HfZrPtSe<sub>6</sub> (P3m1), biaxially strained by -0.5% in the (0001) plane
functional: rVV10
remark: without LO-TO splitting
top optical phonon: 249 cm⁻¹

Ru<sub>2</sub>Pt (I4/mmm)
functional: r2SCAN
volume: 14.1 Å³ per atom

Al<sub>7</sub>N<sub>2</sub>P<sub>4</sub>As (R3m), in the Ga<sub>7</sub>N<sub>2</sub>P<sub>4</sub>As lattice
functional: HSE06
calculated smallest direct gap: 0.516 eV

HfNbSi<sub>2</sub>C<sub>4</sub> (P3m1)
functional: MACE-MPA-0 (machine-learned potential)
lowest optical phonon at the zone centre (negative if imaginary): 43.63 cm⁻¹

AlSb (P42/mnm)
functional: r2SCAN
volume: 31.0 Å³ per atom
lab value: AlSb (F-43m): volume 28.86 Å³/atom (diffraction)

MgPtSi (P4/nmm)
functional: OFR2
energy of formation: -0.51 eV per atom

GaAlBAs<sub>3</sub> (Imm2)
functional: LDA
hole mass (harmonic mean over directions): 0.183 m_e
shear modulus (Hill average): 56.15 GPa
Young's modulus (Hill average): 139.3 GPa
Poisson's ratio (Hill average): 0.240
Vickers hardness (empirical estimate): 8.478 GPa

Hf<sub>2</sub>MnN (Cmcm)
functional: optB86b-vdW
calculated band gap: 0.00 eV

SrCa<sub>2</sub>SSe<sub>2</sub> (Immm)
functional: r²SCAN+D3(BJ)
remark: doubtful: it includes the strain energy of another functional's geometry
energy of formation: -2.42 eV per atom

ordered Y<sub>2</sub>In<sub>1.5</sub>Ga<sub>0.5</sub>Se (Pm), +2.4% [010] uniaxial strain
functional: r2SCAN
lowest optical phonon at the zone centre (negative if imaginary): 57.94 cm⁻¹

Cu<sub>2</sub>CdI<sub>4</sub> (I-42m)
functional: LDA
elastic Debye temperature: 148.5 K

TaPtCu (P-6m2)
functional: PBEsol
bulk modulus: 244 GPa